Calculated properties

## CaCu4Tl (F-43m, no. 216)
DFT-HSE06 results
remark: without LO-TO splitting
highest optical phonon frequency at Γ: 222 cm⁻¹

## LuZrGe (P4/nmm, no. 129)
r²SCAN+D3(BJ)-ATM results
theoretical energy gap: 0.00 eV

## LaPtSi3 (I4mm, no. 107), fixed LaPtGe3 cell
N12 results
electronic density of states near the Fermi level (within about 0.2 eV): 0.324 states/eV per atom

## XeF2 (I4/mmm, no. 139), at 4 GPa
HSE06+BSE results
binding energy E_b of the lowest-energy direct exciton: 2.261 eV
first bright exciton energy E_X: 3.422 eV

## ordered Hf0.25Zr0.75N (Pmmm, no. 47)
rSCAN results
electronic density of states near the Fermi level (within about 0.2 eV): 0.310 states/eV per atom

## BaSr4N2Se2 (C2/m, no. 12), fixed BaSr4N2S2 cell
PBEsol0 results
theoretical energy gap: 2.26 eV

## CaMgS2 (Cmcm, no. 63)
DFT-PBEsol results
lowest optical-branch frequency at the BZ center (negative for an imaginary mode): 82.54 cm⁻¹
average high-frequency dielectric constant: 4.971
long-wavelength index of refraction (isotropic average): 2.229

## La4CuGa (P4/mmm, no. 123)
BEEF-vdW results
electronic density of states near the Fermi level (within about 0.2 eV): 1.442 states/eV per atom

## B5N2As2Sb (R3m, no. 160)
DFT-r2SCAN results
atomic volume: 11.6 Å³ per atom

## B2 AuMg (Pm-3m, no. 221), biaxially strained by +0.75% in the (001) plane
WC results
atomic volume: 17.7 Å³ per atom
experiment: unstrained AuMg (Pm-3m): volume = 17.48 Å³/atom (diffraction)

## Ca2O2Cl3 (C2/m, no. 12)
DFT-r2SCAN results
theoretical energy gap: 0.00 eV

## SnGeCO6 (P312, no. 149)
SOGGA11 results
atomic volume: 9.1 Å³ per atom

## NaLiMgS2 (P3m1)
DFT-PBEsol results
remark: doubtful
orientationally averaged effective hole mass (harmonic average): 1.002 m0

## Pb2MnO2Cl2 (I4/mmm, no. 139)
rVV10 results
lowest optical-branch frequency at the BZ center (negative for an imaginary mode): 42.10 cm⁻¹

## LiNbO3-type MgTiO3 (R3c, no. 161), -1.5% [0001] uniaxial strain
DFT-PBEsol results
theoretical E_g^dir: 3.598 eV
experiment: unstrained MgTiO3 (geikielite, R-3): band gap = 3.7 eV

## MgLaRu2Ge2 (P4mm)
PET-OMat-S (machine-learned potential) results
atomic volume: 20.1 Å³ per atom